DFT results

AgBiS2 (silver bismuth sulphide) (#166)
functional: PBE+D3(BJ)
theoretical largest energy gap near the Fermi level: 0.502 eV
theoretical HOMO-LUMO gap: 0.502 eV
observed: AgBiS2 (alloy, Fm-3m): band gap 0.98 eV (295 K, UV-Vis-NIR absorption)

CoMgZn3O5 (#44)
functional: MACE-MPA-0 (machine-learned potential)
bulk elastic modulus: 161 GPa

MgGeN2 (P3m1), neutral O interstitial, under +2% of biaxial strain in the (0001) plane (on the ordered crystal's own axes), 36-atom cell, from the pure elements
functional: LDA
remark: doubtful: it includes the strain energy of another functional's geometry
defect formation enthalpy ΔHf: -0.92 eV

Ge2SiN4 (Pm), In substituting for Ge (site 3 of 4), 1 in 12
functional: HSE06
theoretical largest energy gap near the Fermi level: 3.089 eV
theoretical HOMO-LUMO gap: 0.259 eV
total spin moment per cell: 1 Bohr magnetons
highest spin magnetic moment among all atomic sites: 0.380 Bohr magnetons